First-principles data

| Formula | Space group | Functional | Volume [Å³ per atom] | experimental value |
|---|---|---|---|---|
| Cs2HgSe2 | Pbam | MS2 | 42 | volume 39.83 Å³/atom (100 K, diffraction) |
| CdSiO3 | P2_1/c, #14 | vdW-DF2 | 14 | volume 12.62 Å³/atom (293 K, diffraction) |